NaZn4Sb3 (P63/mmc): theory against experiment

### Volume
| source | value | notes |
|---|---|---|
| DFT (PBEsol) | 24.15 Å³/atom | calculated |
| r2SCAN meta-GGA | 24.8 Å³/atom | calculated |
| r2SCAN+rVV10 | 24.26 Å³/atom | calculated |
| measured | 24.94 Å³/atom | 295 K, diffraction |